We ran GGA-PBEsol on Se substituting for O (next to 1 Nb and 2 Sc) in wolframite-type ScNbO4 (P2/c) (1 in 16) and found that its calculated largest gap near E$_F$ is 2.251 eV and its calculated HOMO-LUMO gap is 2.251 eV. When undoped ScNbO4 (monoclinic wolframite-type, P2/c) is measured, the band gap is 4.8 eV (powder, UV-vis diffuse reflectance). When the (010) surface of Nb2Ni2GeSi (Pmc21) (7.1 Å film) is calculated with HSE, the vacuum work function is 4.23 eV. When CoRuZrSc (F-43m, no. 216) is calculated with GGA-PBEsol (remark: without LO-TO splitting), the maximum zone-center phonon frequency (no LO-TO splitting) is 258 cm⁻¹. When substitutional carbon on the boron site in tetragonal dichromium boride (1 in 8) is calculated with HSE03, the density of electronic states g(E) within roughly 0.4 eV on either side of the Fermi level is 0.529 states/eV per atom. When ScKSeTe (R3m, no. 160) is calculated with PET-OMAD-S+D3(BJ) (machine-learned potential), the enthalpy of formation is -1.46 eV per atom. We ran HSE on Sn$_4$AgMg$_5$ (P4/mmm, no. 123) and found that its calculated energy band gap is 0.00 eV. When Sr2YAsO6 (R-3) is calculated with r²SCAN, the unit cell dimension a is 5.697 angstrom and the c-axis lattice parameter is 13.80 angstrom. When a neutral oxygen monovacancy (site 1 of 2) in SnCr$_2$ZnO$_6$ (R3, no. 146) (40-atom cell) is calculated with DD-RSH-CAM, the calculated largest gap near E$_F$ is 3.239 eV, the calculated HOMO-LUMO gap is 3.239 eV, the total magnetic moment per cell is 24 μ_B and the maximum site-projected spin moment is 2.688 μ_B. We ran r²SCAN on a neutral Al-on-Fe antisite in TaRuFeAl (F-43m) (32-atom cell, from the pure elements) and found that its ΔE$_f$ is 1.00 eV. When a (0001) film of Co$_5$Ru$_2$ (about 14 Å thick ({111} on the underlying cubic axes), with Cu for the outermost Ru) is calculated with MS1, the vacuum work function is 4.48 eV. We ran HSE on Sn$_2$VNb$_4$ (R-3m, no. 166) (remark: doubtful: it includes the strain energy of another functional's geometry) and found that its enthalpy of formation is -0.21 eV per atom. When a neutral oxygen monovacancy in GaZr$_3$O (Cmcm, no. 63) (30-atom cell) is calculated with DFT-LDA, the density of electronic states g(E) within roughly 0.4 eV on either side of the Fermi level is 0.700 states/eV per atom. When Al$_4$Ga$_3$InSb$_8$ (C2, no. 5) is calculated with PET-OMAD-S (machine-learned potential), the cell volume per atom is 29.6 A^3/atom. We ran HISS on the (010) surface plane of lithium azide (LiN$_3$) (C2/m, no. 12) (8.2 Å film) and found that its conduction band minimum below the vacuum level is 1.34 eV. We ran HSE on Mn$_2$TaGe (P4/mmm, no. 123) and found that its density of electronic states g(E) within roughly 0.4 eV on either side of the Fermi level is 0.318 states/eV per atom, its spin polarisation of the electronic states near the Fermi level is -25.37 % and its maximum site-projected spin moment is 1.491 μ_B. When the (010) surface plane of GaNi$_4$Ta (C2/m, no. 12) (11.7 Å film) is calculated with HSE, the vacuum work function is 4.64 eV. When a (10-10) film of La$_2$GdO$_3$ (about 9 Å thick (on the ordered crystal's own axes)) is calculated with HSE, the calculated energy band gap is 0.00 eV. We ran HISS on a (0001) film of Ni$_3$Rh$_2$ (about 10 Å thick ({111} on the underlying cubic axes), with Cu for the outermost Ni) and found that its vacuum work function is 4.86 eV. When substitutional gallium on the mercury site (site 1 of 2) in ZrHg$_3$Se$_2$Cl$_6$ (P2$_1$/c, no. 14) (16.7% Ga) is calculated with r²SCAN+D3(BJ) (remark: doubtful: a label or description may not fit the structure that was computed), the average bond length at the dopant site (2 nearest neighbors) is 2.589 angstrom. When NbTa$_2$Sr$_4$LiO$_{12}$ (I4/mmm, no. 139) is calculated with MACE-MPA-0 (machine-learned potential), the largest normal-mode wavenumber at the simulation cell's Brillouin-zone center is 839.0 cm⁻¹. We ran HSE on S substituting for O (3-fold site) in Y6BiO12 (R-3) (8.33% S) and found that its density of electronic states g(E) within roughly 0.4 eV on either side of the Fermi level is 0.120 states/eV per atom. We ran HSE on a neutral selenium monovacancy (site 2 of 5) in SnPb$_5$SSe$_5$ (P1, no. 1) (36-atom cell) (remark: doubtful: the cells may differ in a second way, such as a distortion that only some of them made, so their differences needn't come from the stated change) and found that its calculated largest gap near E$_F$ is 0.644 eV and its calculated HOMO-LUMO gap is 0.644 eV. We ran r²SCAN on Zn$_4$RhIrCa$_2$ (Amm2, no. 38) and found that its enthalpy of formation is -0.41 eV per atom. We ran HSE on substitutional palladium on the nickel site in Ni$_2$Pt$_2$GeSi (P4mm, no. 99) (1 in 8) and found that its density of electronic states g(E) within roughly 0.4 eV on either side of the Fermi level is 0.114 states/eV per atom.